DFT (PBE) gives ordered W0.5Mo0.5O3 [P4/mmm] (under 2.5 GPa pressure) a density of states within about 0.2 eV of the Fermi level of 0.118 states/eV per atom.

HSE06@PBE gives sodium thioantimonate (Na3SbS4) [I-43m] a computed smallest direct gap of 2.972 eV.

DFT (PBE) gives zinc-blende hafnium carbide [F-43m] (under uniaxial strain of +3% in the [001] direction) (remark: doubtful: the gap is so narrow that the bands may be inverted) a mean electron mass of 0.64 electron masses.

hybrid DFT (HSE06) gives SbTe [P-3m1] (remark: doubtful: the step to a band edge, which was taken from another method's bands, may not hold here) a computed band gap of 0.0 eV.

DFT (PBEsol) predicts that Bi2Re3S3 [P-62m] has an energy of formation of 0.6 eV per atom.

PET-OMAD-S (machine-learned potential) gives ordered Ge0.75Si0.25 [C2/m] (biaxially strained by -1.6% in the (100) plane) a volume of 21 Å³ per atom.

DFT (r2SCAN) predicts that GaInLu2Se6 [P-3m1] (in the unit cell of Sc2InGaSe6) has a computed band gap of 0.0 eV.

In the lab, unstrained Mo6BaS8 (R-3) shows a volume of 19.54 Å³/atom (177 K, diffraction). PET-OMat-S (machine-learned potential) predicts that Chevrel-phase Mo6BaS8 (biaxially strained by -1.6% in the (0001) plane) has a volume of 20 Å³ per atom.

GW (G0W0@PBE) gives calcium nitride hydride (Ca2NH) [P-3m1] (under uniaxial strain of -3% in the [0001] direction) a computed smallest direct gap of 2.470 eV.

DFT (PBE) gives titanium carbide (TiC) [Fm-3m] (in the unit cell of HfC) a mean distance to the nearest neighbour of 2.323 Å and a mean distance from the Ti site to its 6 nearest neighbours of 2.323 Å.

DFT (PBE) gives InCo4Fe2Si [R-3m] (biaxially strained by +2% in the (0001) plane) a strain normal to the (0001) plane of -1.472 %.

DFT (PBEsol) predicts that SnCuAg2 [P3m1] has a volume of 18 Å³ per atom.

PBE0 predicts that ZnBa3P2S [P4/mmm] has a computed smallest direct gap of 2.170 eV.

Experiment gives Sr2N (R-3m) a = 3.85 Å and a density of 3.547 g/cm³ (X-ray). DFT (PBEsol) predicts that strontium subnitride (Sr2N) [R-3m] has a lattice constant a of 3.798 Å, a lattice constant c of 20.66 Å, a density of 3.652 g/cm³, a mean distance to the nearest neighbour of 2.582 Å, a shortest distance from N to its first shell of neighbours of 2.582 Å and a longest distance from N to its first shell of neighbours of 2.582 Å.

PET-MAD-S 1.6 (machine-learned potential) predicts that SrCdF4 [P4/mmm] has an elastic constant C44 of 12.86 GPa, a Poisson's ratio (Hill average) of 0.369, a longitudinal speed of sound in a polycrystal of 4.862 km/s, a transverse speed of sound in a polycrystal of 2.213 km/s and an elastic Debye temperature of 304.5 K.

When AuLu (Pm-3m) is measured, the volume is 21.35 Å³/atom (diffraction). PET-OMat-S (machine-learned potential) predicts that B2 AuLu [Pm-3m] has a volume of 22 Å³ per atom.

PET-MAD-S 1.6 (machine-learned potential) predicts that Al3As2Sb [I-4m2] has a lowest optical phonon at the zone centre (negative if imaginary) of 75.16 cm⁻¹.

PET-MAD-S 1.6 (machine-learned potential) gives Al2GaInP4 [Cm] an energy of formation of -0.6 eV per atom.

DFT (PBE) gives ordered Ge0.5Si0.5O2 [Cmmm] a computed band gap of 3.1 eV.

DFT (LDA) predicts that SbBiN2O [Cc] (strained +1.8% in shear between [010] and [001]) has an energy relative to the unstrained cell of 0.444 meV/atom and a shear stress of 0.502 GPa.

DFT (PBE) predicts that AlNO4 [P3_121] has a mean electron mass of 0.58 electron masses.

MACE-MPA-0 (machine-learned potential) predicts that ZrSrO2Te [P4/mmm] has a volume of 21 Å³ per atom.

rSCAN gives VO [I4/mmm] (at 2 GPa) a net moment of 0.0 μB per atom.

DFT (PBE) predicts that GeSi5C6 [P3m1] (biaxially strained by -4.5% in the (0001) plane) has an energy relative to the unstrained cell of 84.03 meV/atom and a mean in-plane stress, positive in tension of -30.21 GPa.